TaV2MoO6 [R3] was studied in PBE, where its volume equals 10.6 Å³/atom.

clinocervantite (antimony tetroxide) (ε_[100] = +1.5%, uniaxial) was studied in PET-OMAD-S+D3(BJ) (machine-learned potential), where its volume equals 12.5 Å³/atom. Measurements on unstrained SbO2 (C2/c) find a volume of 12.66 Å³/atom (diffraction).

Within r2SCAN+rVV10, ordered Cd0.5Zn0.5S [Ima2] ((100)-plane biaxial strain: -4.5%) is found to have a hole effective mass (harmonic mean over directions) of 0.445 m_e.

RuCo2NiSi8 [R3m] ((10-10)-plane biaxial strain: -1%) was studied in PET-OMat-S (machine-learned potential), where its E_strain equals 1.582 meV/atom and its average in-plane normal stress (+ tensile, − compressive) equals -1.886 GPa.